Computed values

(001)-oriented Pd4Se surface (space group P-421c, No. 114), slab thickness = 5.6 Å by DFT (LDA) → calculated energy gap 0.00 eV; vs expt.: bulk Pd4Se (P-421c): band gap 0 eV (a metal, no gap)
Pb2SSe (space group R-3m, No. 166), biaxially strained by +1.5% in the (0001) plane ({111} in cubic notation) by DFT (PBEsol) → unit-cell edge length a 4.308 Å, c lattice constant 20.45 Å
MgCd3Cu8 (space group P-4m2, No. 115) by MACE-MPA-0 (machine-learned potential) → ΔEf -0.04 eV/atom
K2O (space group P-3), (0001) surface, 18.1 Å film by DFT (PBE) → electron affinity 1.20 eV
Sc2Al, (11-20) film, about 7 Å thick by DFT (PBE) → unit-cell edge length a 6.162 Å, b-axis length 8.486 Å, mean distance to the closest neighbouring atom 2.906 Å, distance between the outermost atomic planes 5.120 Å
Cs2Y2Cd2Te5Se (space group Amm2, No. 38) by PET-OMat-S+D3(BJ) (machine-learned potential) → K0 24 GPa
Si3C2Ge (space group I-4m2, No. 119) by PET-OMAD-S (machine-learned potential) → V/N 13.2 Å³/atom
(11-20)-oriented rhombohedral perovskite BiAlO3 surface, slab thickness = 8.1 Å by DFT (PBEsol) → calculated energy gap 2.77 eV
tin (Sn) (space group Fm-3m, No. 225) by DFT (r2SCAN) → V/N 27.4 Å³/atom; vs expt.: Sn (I41/amd): volume 27.05 Å³/atom (diffraction)
CaZn4Cu (space group Cmmm, No. 65) by MACE-MPA-0 (machine-learned potential) → Hill shear modulus 33.92 GPa, Hill Young's modulus EH 85.92 GPa, highest Gamma-point phonon wavenumber of the calculated cell 195.4 1/cm, ΔE_mix vs. P6/mmm CaCu5 and P6/mmm CaZn5 -21.69 meV atom⁻¹, Voigt-Reuss-Hill Poisson ratio ν_VRH 0.267, longitudinal wave velocity of the polycrystalline aggregate 4.268 km/s
LaAu3 (space group P63/mmc), (0001) surface, 9.4 Å film by PET-MAD-S 1.6 (machine-learned potential) → surface energy per unit area 0.99 J/m²
Sn2GeSi (space group C2, No. 5) by DFT (PBEsol) → calculated energy gap 0.00 eV